1. fluorite-type cobalt disilicide (Fm3̄m, no. 225): LDA+SOC N(E_F) 0.337 states/eV per atom, Fermi-surface average of v_F 7.732 10⁵ m/s
2. tellurium (Cmmm, no. 65): PBE+D3(BJ) average volume per atom 31.3 A^3/atom [lab value: Te (P3121): volume 33.99 Å³/atom (diffraction)]